Computed values

NbTaO₂N₂ in C2/m, monoclinic by r²SCAN => calculated volume deformation potential of the minimum direct band gap -2.04 eV, modulus of hydrostatic compression 220 GPa
MnSb2Te4 in C2/m by r²SCAN+rVV10 => calculated volume deformation potential of the minimum direct band gap 2.03 eV, fractional change in magnetic moment per fractional change in volume 0.06, modulus of hydrostatic compression 26.5 GPa
VNbO₄ in P2₁/c, monoclinic by r²SCAN+U => calculated volume deformation potential of the minimum direct band gap 3.80 eV, fractional change in magnetic moment per fractional change in volume 0.11, modulus of hydrostatic compression 193 GPa
Nb₂SnO₆ in R3, rhombohedral by r²SCAN => calculated volume deformation potential of the minimum direct band gap 3.22 eV, modulus of hydrostatic compression 62.3 GPa
AgGa₂O₆As in C2/c, monoclinic by r²SCAN => calculated volume deformation potential of the minimum direct band gap 0.93 eV, modulus of hydrostatic compression 88.4 GPa
GaBe₂CuSe₄ in I-42m, tetragonal by r²SCAN => calculated volume deformation potential of the minimum direct band gap -5.38 eV, modulus of hydrostatic compression 75.4 GPa
BiCrO4Cl in C2/m by r²SCAN => calculated volume deformation potential of the minimum direct band gap 2.70 eV, modulus of hydrostatic compression 48.4 GPa
La5Ti4O15 in P21/c by r²SCAN+U => calculated volume deformation potential of the minimum direct band gap 0.58 eV, fractional change in magnetic moment per fractional change in volume 0.40, modulus of hydrostatic compression 159 GPa
LaCuSnTeSe2 in Cmcm by r²SCAN+rVV10 => calculated volume deformation potential of the minimum direct band gap -1.60 eV, modulus of hydrostatic compression 40.4 GPa
VInMg₂O₆ in R3, rhombohedral by r²SCAN => calculated volume deformation potential of the minimum direct band gap -1.21 eV, modulus of hydrostatic compression 154 GPa
C₁₁H₁₀ClNO₂S in P-1, triclinic by r²SCAN+rVV10 => calculated volume deformation potential of the minimum direct band gap 2.61 eV, modulus of hydrostatic compression 10.4 GPa
SrGaWO5 in C2/c by r²SCAN+U => calculated volume deformation potential of the minimum direct band gap 0.00 eV, fractional change in magnetic moment per fractional change in volume 0.04, modulus of hydrostatic compression 115 GPa
BaBr₂O₆ in C2/c, monoclinic by r²SCAN => calculated volume deformation potential of the minimum direct band gap 0.97 eV, modulus of hydrostatic compression 17.6 GPa
CdSeO₃·H₂O in Pnma, orthorhombic by r²SCAN+rVV10 => calculated volume deformation potential of the minimum direct band gap -0.87 eV, modulus of hydrostatic compression 26.3 GPa
Al₂Fe in Fddd, orthorhombic by r²SCAN => calculated volume deformation potential of the minimum direct band gap -2.74 eV, fractional change in magnetic moment per fractional change in volume 2.68, modulus of hydrostatic compression 119 GPa
Rb4Mn3Cl10 in I4/mmm by r²SCAN+U+rVV10 => calculated volume deformation potential of the minimum direct band gap 0.06 eV, fractional change in magnetic moment per fractional change in volume 0.09, modulus of hydrostatic compression 31.0 GPa
SrTe₂F₁₁ in Ibam, orthorhombic by r²SCAN => calculated volume deformation potential of the minimum direct band gap 2.22 eV, fractional change in magnetic moment per fractional change in volume 0.08, modulus of hydrostatic compression 34.3 GPa
ZnSr₃Sb₂O₉ in P-3m1, trigonal by r²SCAN => calculated volume deformation potential of the minimum direct band gap -7.32 eV, modulus of hydrostatic compression 151 GPa
SnCa₂SrTe₄ in P2/m, monoclinic by r²SCAN+rVV10 => calculated volume deformation potential of the minimum direct band gap -0.14 eV, modulus of hydrostatic compression 41.2 GPa
AlAgGeSe₄ in I-4, tetragonal by r²SCAN+rVV10 => calculated volume deformation potential of the minimum direct band gap -1.53 eV, modulus of hydrostatic compression 39.4 GPa
MoS2 in P-6m2 by r²SCAN+rVV10 => calculated volume deformation potential of the minimum direct band gap -0.84 eV, modulus of hydrostatic compression 29.7 GPa [measured: MoS2 (P63/mmc): bulk modulus 53.4 GPa (powder, energy-dispersive synchrotron XRD in a diamond anvil cell)]
V₂O₅ in P2₁/c, monoclinic by r²SCAN+rVV10 => calculated volume deformation potential of the minimum direct band gap -0.59 eV, modulus of hydrostatic compression 17.4 GPa [measured: V2O5 (Pmmn): bulk modulus 50 GPa]
C16H16CdN6O8 in P-1 by r²SCAN+rVV10 => calculated volume deformation potential of the minimum direct band gap -0.98 eV, modulus of hydrostatic compression 20.6 GPa
SnCr₂GeO₈ in C2/m, monoclinic by r²SCAN+U => calculated volume deformation potential of the minimum direct band gap -1.10 eV, fractional change in magnetic moment per fractional change in volume 1.41, modulus of hydrostatic compression 214 GPa